Crystal & Symmetry & Case & measured & Theory & Remark & Volume [Å³/atom] \\
\hline
rhombohedral Ca₂Ag₃Ga & R3̄m & - & - & PBEsol & - & 21 \\
tetragonal elemental phosphorus & P4₂/mnm & - & P (Cmce): volume = 19.03 Å³/atom (293 K, diffraction) & rev-vdW-DF2 & doubtful & 18 \\
tetragonal Tl₂MnGeTe₄ & I4̄2m & - & volume = 30.70 Å³/atom (175 K, diffraction) & MACE-MPA-0 (machine-learned potential) & - & 33 \\
trigonal Sn₃SeTe₂ & P3̄m1 & - & - & PBEsol & - & 29 \\
FePd8Cu2 & C2/m & -2% biaxial strain in the (001) plane & - & EAM (force field) & - & 14 \\
NbCr3Al2C2 & P3m1 & - & - & PET-OMat-S (machine-learned potential) & - & 12 \\
tetragonal Sr₂HfTiO₆ & P4/mmm & at 7.5 GPa & - & MACE-MPA-0 (machine-learned potential) & - & 13 \\
tetragonal VPd₇ & I4/mmm & (110) biaxial strain, ε = +3% & - & PBEsol & - & 15 \\
tetragonal neptunium & P4/nmm & (001) biaxial strain, ε = +2.4% & unstrained Np (Pnma): volume = 19.22 Å³/atom (diffraction) & r2SCAN+SOC & - & 19 \\
monoclinic Sn₇Ge₅ & Cm & - & - & GFN1-xTB (tight binding) & doubtful: it relaxed to a cell whose proportions differ from the given one's by over 8% & 20 \\
cubic BaCrSe₃ & Pm3̄m & - & - & r2SCAN & not the ground state & 25 \\
tetragonal Be₂SnSiP₄ & I4̄ & - & - & r2SCAN & - & 18 \\